Computed values

Compound	Symmetry	Case	Method	Remark	Result	experimental value
CaAl2Si2-type As2BaCd2	-	-	DFT-PBEsol	-	volume 26.6 Å³ per atom	-
InGa4P2As3	R3m	Bi substituting for As (next to 3 Ga and 1 In), 16.7% Bi	DFT-PBE	-	lattice constant a 4.104 Å; lattice constant c 50.52 Å; mean distance from the doped site to its 4 nearest neighbours 2.736 Å; change in volume per atom 3.782 %	-
tetragonal CdMn2Si	P4/mmm, tetragonal	(110) surface, 5.8 Å film	DFT (LDA)	-	net moment 1.42 μB per atom	-
Ga4Te2SeS	-	sheet	DFT-r2SCAN	doubtful	electron affinity 3.93 eV	-
Sr3Zr3Mg2	P-4m2	neutral Sr vacancy (14-fold site), 32-atom cell, from the pure elements	DFT-PBE	-	defect formation energy 0.40 eV	-
rhombohedral ordered Ga0.8Al0.2P	R3m, rhombohedral	(11-20) surface, 7.7 Å film	HSE03	-	computed band gap 1.74 eV	-
Sn3SSe5	Cm	sheet, 1 layer	r²SCAN+D3(BJ)	-	cleavage energy 0.29 J/m²	-
diamond-cubic Ge	Fd-3m	-	DFT-PBE	-	lattice constant a 5.766 Å; density 5.034 g/cm³; mean distance to the nearest neighbour 2.497 Å; shortest distance between two atoms other than H 2.497 Å	a = 5.657 Å (diamond), density 5.36 g/cm³ (298 K)
delta-GaSe	-	two-dimensional structure, 4 layers	PBE0@PBE	-	ionization potential 5.95 eV	GaSe (phase not stated): ionisation energy 5.4 eV
cubic ordered Si0.375Ge0.625	P-43m, cubic	-	PET-OMat-S (machine-learned potential)	-	shear modulus (Hill average) 50.69 GPa; Young's modulus (Hill average) 122.1 GPa; energy of mixing from Si and Ge in the Fd-3m structure 22.04 meV/atom; Poisson's ratio (Hill average) 0.204; Vickers hardness (empirical estimate) 7.654 GPa; longitudinal speed of sound in a polycrystal 5.734 km/s	-
LaY2H6F3	R-3m	-	SevenNet-l3i5 (machine-learned potential)	-	energy of formation -1.69 eV per atom	-
tetragonal SrTiO3	I4/mcm	-	DFT-PBE	-	computed band gap 2.07 eV	band gap 3.26 eV (perovskite, single crystal, 3 K, optical absorption)
monoclinic GaInO3	-	(100) surface, 12.7 Å film	r²SCANh	-	ionization potential 7.54 eV	-
monoclinic ordered Mg0.2Zn0.8O	Cm, monoclinic	-	DFT-r2SCAN	doubtful: it includes the strain energy of another functional's geometry	energy of formation -1.91 eV per atom	-
trigonal Hf3Ru2	P-3, trigonal	Co dopant on a Ru site (8-fold site), 1 in 12	DFT-PBE	-	substitution energy -0.32 eV	-
ZrSeTe	P3m1	-	DFT (LDA)	-	density of states within about 0.2 eV of the Fermi level 0.266 states/eV per atom; mean Fermi velocity 4.241 10⁵ m/s	-
cubic ordered In0.25Ga0.75Sb	P-43m, cubic	-	rev-vdW-DF2	-	highest zone-centre vibration of the computed cell 175.4 cm⁻¹; energy of mixing from InSb and GaSb in the F-43m structure 12.62 meV/atom	-
trigonal AlCuTi	P3m1, trigonal	-	PET-OMAD-S (machine-learned potential)	-	shear modulus (Hill average) 32.93 GPa; Young's modulus (Hill average) 89.90 GPa; elastic constant C11 168.3 GPa; elastic constant C12 82.77 GPa; elastic constant C13 69.95 GPa; elastic constant C33 220.9 GPa	-
α-Ga2O3	-	-	r²SCAN+D3(BJ)	-	volume 9.8 Å³ per atom	Ga2O3 (C2/m): volume 10.44 Å³/atom (273 K, diffraction)
wurtzite InN	-	(10-10) surface, 6.1 Å film	DFT-PBE	-	computed band gap 0.79 eV	bulk InN (P63mc): band gap 0.7 eV (300 K, direct)
B32 CdLi	-	(111) surface, 3.8 Å film	PET-OMat-S (machine-learned potential)	doubtful	surface energy 0.78 J/m²	-
orthorhombic Co3MoNi3Ta	Amm2, orthorhombic	vanadium dopant on a Ta site, 1 in 4	DFT-PBEsol	-	substitution energy 0.47 eV	-
orthorhombic AlCuRu2	Pmn21, orthorhombic	(100) surface, 8.6 Å film	DFT-PBEsol	-	work function 4.92 eV	-
trigonal FeMnNi	P3m1, trigonal	-	DFT-PBEsol	-	lattice constant a 2.428 Å; lattice constant c 5.978 Å	-
orthorhombic GeO4Zr	Cmmm, orthorhombic	-	MACE-MPA-0 (machine-learned potential)	without LO-TO splitting	top optical phonon 742 cm⁻¹	GeO4Zr (I41/a): highest zone-centre phonon 802 cm⁻¹ (powder, Raman spectroscopy)
monoclinic ordered PtS0.4Se1.6	C2/m, monoclinic	two-dimensional structure, 1 layer	PBE+D3(BJ)	-	ionization potential 5.63 eV	-
cubic S2Sn	Fd-3m, cubic	(001) surface, 10.3 Å film	LAK	-	ionization potential 6.26 eV	S2Sn (2H polytype, hexagonal layered, P-3m1): ionisation energy 6.44 eV (single crystal, (001) face, 300 K, XPS valence band and secondary electron cut-off)
monoclinic NbS5SeW2	Cm, monoclinic	two-dimensional structure, 2 layers	PBE+D3(BJ)	-	mean distance to the nearest neighbour 2.425 Å; height between the outermost atoms 9.301 Å; mean spacing of the layers 5.991 Å	-
monoclinic Mn2O7V2	C2/m, monoclinic	-	DFT-r2SCAN	doubtful: it includes the strain energy of another functional's geometry	energy of formation -2.42 eV per atom	-
MnP-type NiSi	-	(001) surface, 8.3 Å film	DFT-PBE	-	work function 4.41 eV	NiSi (Pnma): work function 4.82 eV
monoclinic ordered In0.5Ga0.5Al2BP4	Pm, monoclinic	-	DFT-PBEsol	doubtful: it includes the strain energy of another functional's geometry	energy of mixing from GaAl2BP4 and InAl2BP4 in the Pm structure -10.66 meV/atom	-
monoclinic O4SiTi	P2, monoclinic	neutral Ti vacancy (site 2 of 3), 36-atom cell	DFT-PBEsol	-	net spin moment of the cell 2 μB; largest spin moment on one atom 0.396 μB	-